Calculations on BaAuZnGe2 in I4mm with MACE-MPA-0 (machine-learned potential) yield a ΔHf of -0.42 eV atom⁻¹.
With DFT-LDA, we obtain for KScS2 in P-3m1 (remark: without LO-TO splitting) a highest phonon wavenumber at q = 0 (without LO–TO splitting) of 345 cm-1.
With PBEsol+DMFT, we obtain for AlNi4Sb in F-43m a largest lasting magnetic moment of any d shell in the paramagnetic regime of 0.109 Bohr magnetons, a maximum instantaneous local moment of a d shell of 1.005 Bohr magnetons and an effective mass enhancement of 1.565.
With r2SCAN meta-GGA, we obtain for TlInCd2F4Cl2 in I4mm (at 4 GPa) (remark: without LO-TO splitting) a highest phonon wavenumber at q = 0 (without LO–TO splitting) of 460 cm-1.
Calculations on TiGaAl in P-6m2 with PET-OMAD-S (machine-learned potential) (remark: without LO-TO splitting) yield a highest phonon wavenumber at q = 0 (without LO–TO splitting) of 355 cm-1.
With PET-MAD-S 1.6 (machine-learned potential), we obtain for Ti2NbAu in P4/mmm a VRH shear modulus G of 48.61 GPa, a Hill Young's modulus EH of 130.4 GPa, an elastic constant C11 of 176.2 GPa, an elastic constant C12 of 137.2 GPa, an elastic constant C13 of 100.9 GPa and an elastic constant C33 of 205.2 GPa.
Calculations on CuSe2 in P63/mmc with r2SCAN meta-GGA yield a lattice parameter a of 3.838 angstrom, a c lattice constant of 9.744 angstrom, a calculated density of 5.918 g/cm³ and a mean nearest-neighbor separation of 2.421 angstrom.
Calculations on Al6Si5 in R-3c with HSE06 hybrid DFT yield a lowest Γ-point phonon frequency excluding acoustic modes (imaginary reported as negative) of 76.70 cm-1.
With WC, we obtain for Lu2GaTe in R-3m a density of states within about 0.2 eV of the Fermi energy of 0.337 states/eV per atom and a mean carrier speed at the Fermi energy of 6.174 10⁵ m/s.
Calculations on Ga5P2As3 in I-4m2 with GGA-PBEsol yield a lowest Γ-point phonon frequency excluding acoustic modes (imaginary reported as negative) of 62.19 cm-1.
Calculations on Pb2TeBr2 in R-3m with DFT-LDA yield an εs of 33.6.
Calculations on half-Heusler ZrNiGe in F-43m (+1.5% biaxial strain in the (001) plane) with GGA-PBEsol yield an average volume per atom of 16.8 A^3/atom.
With MS0, we obtain for WVCSi in Pmm2 an average volume per atom of 12.4 A^3/atom.
With GGA-PBEsol, we obtain for NaYSSe in R3m a θD from elastic constants of 312.4 K.
Calculations on SrAg in Pm-3m (in the unit cell of SrMg) with GGA-PBEsol yield an electron-phonon coupling constant λ of 0.949 and an electronic MFP λe (T = 300 K) of 3.006 nm.
Calculations on Na2AgScCl6 in R-3 with GGA-PBEsol yield an εs of 9.2.
Calculations on B4As3P in Cm with r2SCAN meta-GGA yield a mean separation ⟨d⟩ between phosphorus and its 4 closest neighbors of 1.997 angstrom and a mean separation ⟨d⟩ between arsenic and its 4 closest neighbors of 2.061 angstrom.
Calculations on LaYO3 in P-3m1 (at p = 7.5 GPa) with HSE06 hybrid DFT yield a calculated minimum vertical band gap of 5.479 eV.
With vdW-DF-C09, we obtain for Al3PSb2 in I-4m2 (+1% (110) biaxial strain) an energy relative to the unstrained structure of 1.476 meV/atom and a half-trace of the in-plane stress tensor (compression negative) of 0.883 GPa.
Calculations on ordered InP0.2As0.8 in I-4m2 (-1.2% (001) biaxial strain) with r2SCAN meta-GGA yield a lattice parameter a of 4.243 angstrom, a c lattice constant of 30.68 angstrom, a calculated density of 5.441 g/cm³, a mean nearest-neighbor separation of 2.612 angstrom, a distance from indium to the closest atom in its first coordination shell of 2.573 angstrom and a largest In–ligand distance in the first coordination shell of 2.630 angstrom.
With N12, we obtain for hexagonal VB2 a density of states within about 0.2 eV of the Fermi energy of 0.420 states/eV per atom and a mean carrier speed at the Fermi energy of 4.612 10⁵ m/s.
Calculations on CsRbCaBr4 in I4mm with rSCAN yield a mh* (harmonic average over directions) of 2.306 mₑ.
Calculations on Rb3KH4 in Cmmm with HSE06 hybrid DFT yield a ΔHf of -0.19 eV atom⁻¹.
Calculations on Ti6In2ON in Fm-3m with MACE-MPA-0 (machine-learned potential) yield a transverse sound velocity vt of the polycrystalline aggregate of 3.362 km/s and a θD from elastic constants of 453.2 K.
Calculations on Hf2N2Te in Immm with GGA-PBEsol yield a VRH shear modulus G of 55.92 GPa, a Hill Young's modulus EH of 146.1 GPa, a Hill-averaged Poisson ratio of 0.306, a polycrystalline longitudinal elastic wave velocity vl of 4.685 km/s, a transverse sound velocity vt of the polycrystalline aggregate of 2.477 km/s and a θD from elastic constants of 310.7 K.
Calculations on Na2YBiSe4 in P2/m with r2SCAN+SOC yield an average volume per atom of 26.4 A^3/atom.
With r2SCAN meta-GGA, we obtain for CaMn2NAs in Cmcm (remark: not the ground state; doubtful: it relaxed to a cell whose proportions differ from the given one's by over 8%) a Hill-averaged Poisson ratio of 0.205, a polycrystalline longitudinal elastic wave velocity vl of 5.522 km/s, a transverse sound velocity vt of the polycrystalline aggregate of 3.363 km/s and a θD from elastic constants of 445.5 K.
With PET-OMAD-S+D3(BJ) (machine-learned potential), we obtain for ordered Mg0.2Zn0.8S0.4Se0.6 in R3m an average volume per atom of 21.1 A^3/atom.
Calculations on Ba2BeN2 in I4/mmm with GW (G0W0 from PBE) yield a calculated band gap of 1.57 eV.
When Ti3Cu4 (I4/mmm) is measured, the ordered moment is 0.17 μB (single crystal, for Ti, 5 K, single-crystal neutron diffraction). Calculations on Ti3Cu4 in I4/mmm with BLYP yield a density of states within about 0.2 eV of the Fermi energy of 0.526 states/eV per atom, a spin polarisation of the electronic states near the Fermi level of 1.20 % and a largest atomic spin magnetic moment of 0.333 Bohr magnetons.
With HSE06 hybrid DFT, we obtain for GeSb3 in R-3m an average volume per atom of 28.8 A^3/atom.
Calculations on ordered YTe0.5Se0.5 in R3m (+0.75% axial strain in the [11-20] direction) with GGA-PBEsol (remark: doubtful) yield a mean carrier speed at the Fermi energy of 2.962 10⁵ m/s.